Calculated properties

PBE predicts that MgZn4O5 in R3m (+1.5% biaxial strain in the (0001) plane) has a calculated smallest direct gap of 0.909 eV. Measurements on Zn0.8Mg0.2O (alloy, Fm-3m) find a smallest direct gap of 4.73 eV (film, abstract says band gap).

PBE0 gives CSiO4 in F-43m a calculated smallest direct gap of 9.018 eV.

GW (G₀W₀@PBE) predicts that ordered Sc₀.₇₅Al₀.₂₅N in P-43m (+1.5% uniaxial strain along [110], other dimensions held) has a calculated smallest direct gap of 3.440 eV.

AM05 gives AlNbO₄ in Pnc2 a calculated smallest direct gap of 3.196 eV.